At the HSEsol level, ordered AgCd0.5Zn1.5GaS4 (P1) (+3% [010] uniaxial strain, lateral dimensions fixed) shows a theoretical smallest direct gap of 2.447 eV.
At the r2SCAN+D4 level, alpha-tetrathiafulvalene (C6H4S4) (P21/c) (+1.5% biaxial strain in the (001) plane) (remark: doubtful) shows a mean electron mass of 1.44 m_e.
According to PBEsol+DMFT, Pd2Pt3Fe2 (C2/m) has a largest lasting moment of a d shell in the paramagnet of 2.743 μB and a largest instantaneous moment of a d shell of 2.920 μB.
At the PBEsol level, Al4NiCuRh6 (I4/mmm) (+2.4% (001) biaxial strain) shows a density of states within about 0.4 eV of the Fermi level of 0.721 states/eV per atom, a spin polarisation near the Fermi level of -22.18 %, a largest spin moment on one atom of 0.769 μB and a mean in-plane stress, positive in tension of 7.032 GPa.
At the r²SCAN level, Ga4PbBaO8 (Pm) shows a density of 5.695 g/cm³, a mean distance to the nearest neighbour of 1.929 Å, a lattice constant a of 5.285 Å, a lattice constant b of 8.763 Å, a lattice constant c of 5.380 Å and a β of the conventional cell of 118.4 °.
At the PBEsol level, Pd8Mn (I4/mmm) (-0.5% (110) biaxial strain) shows a theoretical band gap of 0.00 eV.
According to HSE06, ordered BaCaZnAs0.5P0.5Bi (Cm) (at a pressure of 4.5 GPa) has a lattice constant a of 17.79 Å, a lattice constant b of 4.382 Å, a lattice constant c of 6.941 Å, a density of 6.197 g/cm³, a mean distance to the nearest neighbour of 2.813 Å and a shortest distance from Bi to its first shell of neighbours of 2.719 Å.
According to LDA, Sn2Ag6Ca (P4/mmm) has a density of states within about 0.2 eV of the Fermi level of 0.240 states/eV per atom.
According to HSE06, Ba3OS2 (P-3m1) (P-3m1 order with 17% unlike pairs) has a volume of 28.5 Å³/atom.
According to PBEsol, Na3K3Zn2NiO6 (P31m) has a volume of 19.8 Å³/atom.
According to HSE12s, Hf5Ru4Co (P4/mmm) has a volume of 16.6 Å³/atom.
According to PBEsol, CuRh8 (I4/mmm) (remark: without LO-TO splitting) has a top optical phonon of 229 cm-1.
At the MACE-MPA-0 (machine-learned potential) level, CoLa2N3 (Immm) (remark: doubtful: the cell is unstable against strain in DFT) shows a bulk modulus of 143 GPa.
According to HSEsol, InCr6P (Pm-3) (same cell size and shape as Cr6AlP) has a density of states within about 0.2 eV of the Fermi level of 0.501 states/eV per atom, a shear modulus (Hill average) of 143.9 GPa, a Young's modulus (Hill average) of 376.1 GPa, an elastic constant C11 of 529.3 GPa, an elastic constant C12 of 222.7 GPa and an elastic constant C44 of 137.9 GPa.
At the r²SCAN level, NbSi2O6 (P-31m) shows a lattice constant a of 4.630 Å, a lattice constant c of 4.433 Å, a density of 4.944 g/cm³, a mean distance to the nearest neighbour of 1.811 Å, a shortest distance from Nb to its first shell of neighbours of 2.073 Å and a longest distance from Nb to its first shell of neighbours of 2.073 Å.
According to rVV10, CH7Ga3O (P-1) (remark: doubtful) has a hole mass (harmonic mean over directions) of 0.972 m_e.
According to sX-LDA, ordered YAs0.5Sb0.5 (P4/mmm) has a theoretical band gap of 0.00 eV.
At the r²SCAN level, Sr2AgO2Cl (R-3m) shows a density of 4.358 g/cm³, a mean distance to the nearest neighbour of 2.341 Å, a lattice constant a of 3.988 Å, a lattice constant c of 29.09 Å and a mean distance from the Cl site to its 6 nearest neighbours of 3.140 Å.
According to MS-B86bl, orthorhombic tridymite (SiO2) (C222_1) (uniaxial strain ε = -2% along [100]) has an energy relative to the unstrained cell of 1.633 meV/atom and a uniaxial stress, positive in tension of -1.102 GPa.
At the optB88-vdW level, Co2Ni5SiGe3 (P3m1) shows a density of states within about 0.4 eV of the Fermi level of 0.670 states/eV per atom.
According to PBEsol, ordered MgMnS1.5Te0.5 (R3m) has a density of 3.283 g/cm³, a mean distance to the nearest neighbour of 2.453 Å, a lattice constant a of 4.098 Å, a lattice constant c of 39.88 Å and a mean distance from the Mn site to its 4 nearest neighbours of 2.438 Å.
According to revTPSS, Sr2RuS4 (I4/mmm) (at 4 GPa) has a density of states within about 0.2 eV of the Fermi level of 0.639 states/eV per atom.
At the DD-PBE0+SOC level, Te2BiAsCl2 (Cm) (remark: doubtful: the k-points may have missed a band edge, or a crossing of bands) shows a theoretical band gap of 0.95 eV.
At the PBEsol level, Bi2RuKO6 (R3) (-3.6% (0001) biaxial strain) shows a strain normal to the (0001) plane of 4.715 %.
According to HSE06+D3, LaF2I (R-3m) (-1.5% (0001) biaxial strain) has a volume of 22.0 Å³/atom.
At the HSE06+D3(BJ) level, TiSeTe (P2_1/m) shows a density of states within about 0.2 eV of the Fermi level of 0.156 states/eV per atom.
At the LDA level, Al2LuYO6 (P-3m1) (uniaxial strain ε = -1% along [1-100]) shows a theoretical band gap of 3.53 eV.
According to r²SCAN, Si8Ge3C3Sn2 (Pm) has a theoretical band gap of 0.00 eV.
At the evGW0@r2SCAN level, ordered In0.125Ga0.875Te0.375Se0.625 (P3m1) (-3% (0001) biaxial strain) shows a theoretical band gap of 0.85 eV.
At the PBEsol+D3(BJ) level, Xe (P6_3/mmc) (at a pressure of 2 GPa) shows a mean electron mass of 0.30 m_e.
At the r²SCAN level, a sheet of AsTeCl shows a mean in-plane Young's modulus of the sheet of 44.88 N/m.
According to GW (G0W0@HSE06), NbYO4 (P-4m2) has a theoretical smallest direct gap of 3.638 eV. Experiment gives NbYO4 (C2/c) a band gap of 4.4 eV (transmittance).